DFT results

Task: estimate the DFT-HSE06 result for tetragonal CsH₃ (space group P4/mmm).
Answer: calculated minimum direct energy gap 2.28 eV, calculated density 2.93 g/cm^3 and energy relative to competing phases 138 meV atom⁻¹

Task: estimate the DFT-r2SCAN result for hexagonal Mg₃N (space group P6₃/mmc).
Answer: atomic volume 17.2 Å3/atom

Q: What does DFT-r2SCAN give for cubic NbZn₃Zr₄ (space group Im3̄m)?
A: The formation energy from the elements is -0.20 eV/atom.

Task: estimate the DFT-HSE06 result for orthorhombic AsClSi (space group Pmn2₁).
Answer: calculated minimum direct energy gap 2.80 eV

Task: estimate the r2SCAN+rVV10 result for monoclinic F₃H₂NZn₂ (space group Pc).
Answer: magnetization M 0.00 μB/atom

Task: estimate the DFT-PBE result for orthorhombic PdZnZr₄ (space group Cmmm).
Answer: formation energy from the elements -0.34 eV/atom

Task: estimate the DFT-r2SCAN result for K2PtZnO (space group I4mm).
Answer: magnetization M 0.00 μB/atom

Q: What does DFT-r2SCAN give for LuMg2Ni (space group Cmcm)?
A: The calculated density is 5.66 g/cm^3, the energy relative to competing phases is -3 meV atom⁻¹, the cohesive energy (E_coh) is 3.35 eV/atom and the DOS at EF is 0.47 per eV per atom.

Q: What does r2SCAN+rVV10 give for orthorhombic CN₂Pb (space group Pnma)?
A: The lowest zone-center optical phonon frequency is 16 cm-1 and the highest optical phonon frequency for q → 0 including the nonanalytic term is 2164 cm-1.

Q: What does r2SCAN+rVV10 give for orthorhombic O₃U (space group Cmcm)?
A: The formation energy from the elements is -3.14 eV/atom.
Measurements on O3U (orthorhombic) find a formation enthalpy of -1223.8 kJ/mol (298 K).

Q: What does DFT-PBEsol give for tetragonal CuLi₂Si₂ (space group I4₁/amd)?
A: The formation energy from the elements is -0.24 eV/atom.

Q: What does DFT-r2SCAN give for Na2CdSiO4 (space group Pmn21)?
A: The formation energy from the elements is -2.21 eV/atom.

Task: estimate the DFT-r2SCAN result for orthorhombic Na₃O₂PS₂ (space group Pnma).
Answer: formation energy from the elements -1.68 eV/atom

Task: estimate the DFT-r2SCAN result for Li3YF6 (space group R3).
Answer: atomic volume 10.8 Å3/atom

Task: estimate the r2SCAN, for the best-conducting or the mean polarisation result for rhombohedral HfKSe₂ (space group R3̄m) (wavelength: 633, thickness: 10).
Answer: Epl of the lowest plasmon mode (best-conducting or average polarization) 1.68 eV and photon energy for an interband contribution of 1 to the imaginary permittivity (light polarized along the best-conducting direction or polarization-averaged) 1.99 eV

Q: What does DFT-PBEsol give for hexagonal NbPbS₂ (space group P6̄m2)?
A: The atomic volume is 21.3 Å3/atom.

Q: What does an optimally tuned hybrid (PBE-based) give for LiCdBSe3 (space group Cc)?
A: The optimally tuned αSR is 35.3 % and the Wannier function spread (tuning orbital) is 2.42 Å².

Q: What does DFT-HSE06 give for cubic Ba₃PbS₄ (space group Pm3̄m)?
A: The calculated minimum direct energy gap is 2.27 eV, the calculated density is 4.97 g/cm^3 and the energy relative to competing phases is 20 meV atom⁻¹.

Q: What does DFT-r2SCAN give for monoclinic F₂OTi (space group Pm)?
A: The calculated minimum direct energy gap is 2.88 eV.

Q: What does r2SCAN, from the Fermi surface give for Y2Rh3Ga (space group R-3m)?
A: The mean plasma frequency is 3.92 eV.

Q: What does r2SCAN+rVV10 give for RbKSe (space group F-43m)?
A: The formation energy from the elements is -1.27 eV/atom.

Q: What does r2SCAN+rVV10 give for cubic CeKO₆RbTe (space group F4̄3m)?
A: The magnetization M is 0.00 μB/atom.

Q: What does HSE06+D3 give for monoclinic PS (space group C2/m)?
A: The atomic volume is 20.9 Å3/atom.
Measurements on PS (C2/c) find a volume of 23.57 Å³/atom (diffraction).

Task: estimate the r2SCAN+rVV10 result for Ag2CdTeI2 (space group Imm2).
Answer: conduction-band density of states effective mass 0.16 m0, minimum directional electron effective mass 0.16 m0, heaviest principal electron mass 0.18 m0, energy separation to the next conduction band at the CBM 2.15 eV, hole DOS mass 1.29 m0 and mh* along the lightest direction 0.45 m0